Measurements on KAgF3 (Pnma) find a volume of 16.09 Å³/atom (293 K, diffraction). When potassium silver trifluoride [Pnma] is calculated with r²SCAN, the cell volume per atom is 16 Å³/atom.
When Cs3AcSb2O8 [P-3m1] is calculated with r2SCAN+SOC, the valence-band spin splitting is 0.00 meV, the spin-splitting coefficient α_VB is 0.00 eV Å, the conduction-band spin splitting is 0.00 meV and the k-linear conduction-band spin-splitting coefficient is 0.00 eV Å.
We ran HSE06 on CaAc2CoO6 [P21/c] and found that its calculated minimum vertical gap between the valence and conduction bands is 3.14 eV and its calculated band gap including spin-orbit coupling is 3.10 eV.
We ran r²SCAN on Au4Ga2Sn [Cmmm] and found that its calculated E_g is 0.0 eV.
We ran r2SCAN shifted to the HSE06 gap on La2MgO2Se2 [P-4m2] and found that its n(0) is 2.26, its electronic dielectric constant is 5.09, its index of refraction at 589 nm is 2.35, its optical birefringence (λ → ∞) is 0.062, its birefringence Δn at 589 nm is 0.074 and its Abbe number V_d is 18.
When Ca2InSbN [P4/mmm] is calculated with r²SCAN, the plasma frequency is 3.59 eV, the Fermi-surface rms average of v_F is 8.42 ×10⁵ m/s, the product of electrical resistivity ρ and carrier mean free path λ is 33.6 ×10⁻¹⁶ Ω m², the minimum plasma energy ħω_p is 2.70 eV, the Drude plasma energy (maximum over directions) is 4.90 eV and the ρ × λ (best axis) is 19.6 ×10⁻¹⁶ Ω m².
When CsCaAsI6 [P312] is calculated with r2SCAN+rVV10, the electric field gradient V_zz at I is 45.2 ×10²¹ V/m², the I-site field-gradient asymmetry parameter is 0.35, the I NQCC (absolute value) is 751 MHz and the highest I NQR frequency is 220 MHz.
When RbIrPoO6 [P312] is calculated with r²SCAN, the energy separation to the next valence band of the same spin is 0.15 eV.
We ran r2SCAN+rVV10 on Tl3TmBi2Se6 [C2/m] and found that its conduction-band effective mass at 14° from [10−1] is 0.19 mₑ, its electron effective mass along b is 0.33 mₑ and its conduction-band effective mass at 19° from [101] is 0.37 mₑ.
When Ca2Au3Al4Ge2 [Cmmm] is calculated with r²SCAN, the cell volume per atom is 20 Å³/atom.
We ran r²SCAN on Hf5Si3 [I4/mcm] and found that its nearest-neighbour Si–Si distance is 2.53 Å and its minimum hafnium–silicon bond distance d_min is 2.69 Å.
When Ba2CuSn2F14 [C2/c] is calculated with r2SCAN+U, the size of the spin moment per copper atom with spin-orbit interaction included is 0.77 μB and the total spin magnetization with SOC is 1.00 μB per formula unit.